DFT results

compound	symmetry	case	measured	functional	remark	result
α-Ga2O3	R-3c	-	band gap 5.1 eV (α, corundum)	HSE06+D3(BJ)	-	theoretical E_gap 4.12 eV
ordered W0.5Mo0.5Te2	-	nanosheet	-	r2SCAN	-	electron effective mass 0.39 m0
Cu2AgSn	#225	lattice parameters set to Cu2NiSn values	-	LDA	-	DOS within ~0.2 eV of E_F 0.184 states/eV per atom; ⟨v_F⟩ 13.81 10⁵ m/s
MnGeO2	#12	-	-	rev-vdW-DF2	-	magnetic moment 1.16 μB/atom
TiNbSi2	#71	under uniaxial strain of -2.4% in the [010] direction	-	optB88-vdW	-	theoretical E_gap 0.00 eV
Ag4InGe	P-6m2	-	-	PET-OMat-S (machine-learned potential)	-	V/N 19.2 A^3/atom
Y4MgZnS8	#216	at p = 0.5 GPa	-	HSE06@PBE	-	theoretical smallest direct gap 2.203 eV
AuBr	#138	under uniaxial strain of -2% in the [100] direction	unstrained AuBr (P42/ncm): volume 28.02 Å³/atom (diffraction)	PET-OMat-S+D3(BJ) (machine-learned potential)	-	V/N 27.0 A^3/atom
ZnGeN2	#160	(0001) plane strained biaxially by -0.8%	unstrained ZnGeN2 (Pna21): highest zone-centre phonon 785.9 cm⁻¹ (single crystal, polarized micro-Raman)	PBEsol	without LO-TO splitting	ω_max(Γ) 774 cm-1
CsPb2Cl5	#140	at p = 3 GPa	-	PBEsol	-	electron effective mass 0.49 m0
γ-Ge3N4	#227	-	-	PBE	-	E − E(P63/m) 72.99 meV atom⁻¹
Ti3InN4	#221	-	-	PBE	doubtful	c11 425.6 GPa